## monoclinic TaNb2SiGe5 in C2, (001) in-plane biaxial strain of -1.2%
PET-OMat-S (machine-learned potential) results
ΔE vs. the undeformed cell: 4.041 meV/atom
⟨σ_∥⟩ (tension positive): -3.387 GPa

## MnP-type PdGe in Pnma, at 5 GPa
GGA-PBEsol results
atomic volume: 15.3 Å³/atom
experiment: PdGe (Pnma) at ambient pressure: volume 15.75 Å³/atom (diffraction)

## tetragonal Y4Ce4Ba in I4/mmm
GGA-PBEsol results
remark: without LO-TO splitting
highest optical phonon frequency at Γ: 136 cm⁻¹

## vacancy-ordered double perovskite Cs2PtBr6 in Fm-3m
r²SCAN results
bulk modulus: 12 GPa

## GaAs3Sb4Se4Te8 in Pm
rev-vdW-DF2 results
average As-site bond length (6 nearest neighbors): 2.891 Å

## Mn2Zr2CSn2 in I4/mmm
HSEsol results
electronic density of states near the Fermi level (within about 0.2 eV): 0.337 states/eV per atom
near-E_F spin polarization: -43.67 %
max. atomic spin moment m_s: 3.483 μB

## Co2Si3Ge in Pn-3m
HSE results
electronic density of states near the Fermi level (within about 0.4 eV): 0.238 states/eV per atom

## NpTe in Pm-3m
r²SCAN results
E_form: -1.13 eV/atom

## trigonal InScTe2 in P-3m1
r²SCAN results
elastic stiffness c33: 61.44 GPa
elastic stiffness c44: 19.57 GPa
ν (Hill average): 0.263
polycrystalline longitudinal elastic wave velocity v_l: 3.286 km s⁻¹
polycrystalline shear wave velocity: 1.865 km s⁻¹
Debye temperature derived from elastic moduli: 195.4 K

## 1T-platinum ditelluride
MACE-MPA-0 (machine-learned potential) results
remark: doubtful: it includes the strain energy of another functional's geometry
E_form: -0.43 eV/atom
experiment: formation enthalpy -14 kcal/mol, or -0.202 eV/atom (298 K)

## cubic CaNaAs in F-43m, in the NaCaP lattice
HSE06+BSE results
optical transition energy (median): 4.124 eV

## tetragonal Cu5Ru3Nb8 in P4mm
HSE results
theoretical E_g: 0.00 eV

## trigonal MoW5N6 in P3m1
PBEsol+DMFT results
long-time d-shell moment in the paramagnet (maximum over sites): 0.145 μB
largest equal-time local magnetic moment of any d shell: 1.750 μB
quasiparticle mass enhancement: 1.022

## tetragonal GaIn4Au3Ba2 in P-4m2, (100) in-plane biaxial strain of -0.5%
PET-OMat-S (machine-learned potential) results
atomic volume: 27.1 Å³/atom

## Pb2CaNAs in P4/mmm
MS2 results
electronic density of states near the Fermi level (within about 0.2 eV): 0.378 states/eV per atom

## rhombohedral AlBiCl6 in R-3
HSE results
theoretical E_g: 4.24 eV

## triclinic Ba4Si2N4Br2ICl in P1
MACE-MPA-0 (machine-learned potential) results
E_form: -1.32 eV/atom

## tetragonal Ge2Sn2STe3 in P4/mmm
SevenNet-0 (machine-learned potential) results
atomic volume: 28.3 Å³/atom

## Sc4Se4TeS in C2/m
rev-vdW-DF2 results
atomic volume: 24.5 Å³/atom

## TaGe in Immm
revTPSS results
remark: doubtful: it includes the strain energy of another functional's geometry
E_form: -0.33 eV/atom

## α-titanium
PBEsol+SOC results
electronic density of states near the Fermi level (within about 0.2 eV): 1.167 states/eV per atom
Fermi-surface average of v_F: 2.643 10⁵ m/s

## monoclinic Sr2As2O2Se3 in C2/m
MACE-MPA-0 (machine-learned potential) results
remark: without LO-TO splitting
highest optical phonon frequency at Γ: 685 cm⁻¹

## orthorhombic Ga2MnSbO8 in Cmmm, at 5 GPa
r²SCAN results
theoretical E_g: 0.00 eV

## orthorhombic TlPbCl3 (thallium lead trichloride) in Pnma, in the TlPbBr3 lattice
GGA-PBEsol results
remark: doubtful: a control may not isolate what it is meant to, or may not be quite as described
hole conductivity effective mass (directional harmonic mean): 1.009 mₑ